DFT results

formula  symmetry  system  theory  average volume per atom [Å3/atom]  experimental value
Sn2BiTaO6  #25  -  rVV10  17.0  -
PbSnTi2O6  #123  -  PBEsol  12.0  -
Li2HfWO6  #146  uniaxial [0001] strain of -4.5%  PBE  10.7  -
rhombohedral antimony  #166  uniaxial [0001] strain of +1.5%  PBE  32.1  unstrained Sb (R-3m): volume = 30.21 Å³/atom (299 K, diffraction)
ZrTiSi2  P21/m  +3% biaxial strain in the (100) plane  PBEsol  16.7  -
InGaO3  #12  -  SevenNet-0+D3(BJ) (machine-learned potential)  11.8  InGaO3 (P63/mmc): volume = 11.42 Å³/atom (diffraction)
SnSi4  Cm  -  GFN1-xTB (tight binding)  23.6  -
Sr2TiNbO6  #123  at a pressure of 2 GPa  MACE-MPA-0 (machine-learned potential)  12.8  -
Sr2RuSnO6  #123  -  PBE  13.4  -
GeSi2N4  #6  +1.2% (001) biaxial strain  GFN1-xTB (tight binding)  12.0  -
TlPbI3  Pm-3m  -  PBEsol  46.8  TlPbI3 (Cmcm): volume = 40.81 Å³/atom (diffraction)
Nb4WC2N3  #187  -  MACE-MPA-0 (machine-learned potential)  10.9  -
ZrTiSn2S8  #12  -1.2% (001) biaxial strain  PET-OMAD-S (machine-learned potential)  21.6  -
Pb3Cd2S3Se2  #160  -  PBE  25.5  -
Fe13Co3  #123  -  PET-OMat-S (machine-learned potential)  11.5  -
TaNbCN  #174  -  PW91  12.1  -
3R-molybdenum ditelluride  #160  -  optB88-vdW  27.3  MoTe2 (P63/mmc): volume = 24.96 Å³/atom (diffraction)
VNbO4  #65  +3% (010) biaxial strain  PET-OMat-S (machine-learned potential)  12.1  -
Al2PAs  R3m  -  PBE  22.2  -
ZrTi6N7  #12  +1.5% (001) biaxial strain  PBEsol  9.9  -
double perovskite barium nickel tungstate  -  -  SevenNet-l3i5 (machine-learned potential)  13.8  volume = 13.12 Å³/atom (diffraction)
tetragonal LiH2N  -  -  r2SCAN+D4  7.7  volume = 8.13 Å³/atom (diffraction)
SnSi7  #156  -2% (0001) biaxial strain  PET-MAD-S 1.6 (machine-learned potential)  21.1  -
Ti3Co3Cu2Al4  #21  -  PBEsol  13.2  -
Pt3Zn3Sn2  #25  +1% (010) biaxial strain  PBEsol  17.0  -
B1 scandium nitride  -  -1.5% (001) biaxial strain  PBEsol  10.9  unstrained ScN (Fm-3m): volume = 11.46 Å³/atom (diffraction)
cubic strontium magnesium tungstate  -  +2.4% (001) biaxial strain  PBEsol  12.7  -
BaCaTi2O6  #6  at a pressure of 4 GPa  PW91  12.2  -
SrPbNd4O8  #38  -  PET-OMat-S (machine-learned potential)  17.1  -
Na2Re2AsP  P4mm  +3% biaxial strain in the (001) plane  PW91  19.7  -
HfZr3N4  #12  uniaxial [100] strain of -3%  r²SCAN  11.8  -
Hf2Ti2VN5  #160  -  LDA  9.8  -